We ran HSE on SrNiSO6 [P312] and found that its electron band mass is 2.84 m_0.

We ran SevenNet-l3i5 (machine-learned potential) on B19 TiPd (-2.4% [100] uniaxial strain) and found that its average volume per atom is 15.8 Å³ per atom. In experiments on unstrained TiPd (Pm-3m), the volume is 16.08 Å³/atom (diffraction).

When CaCoNiGe2 [I-4m2] is calculated with MGGAC, the total magnetic moment per atom is 0.22 μ_B/atom.

When WNi2Si3 [#26] (+0.75% biaxial strain parallel to (100)) is calculated with optB88-vdW, the density of states within about 0.4 eV of the Fermi energy is 0.267 states/eV per atom.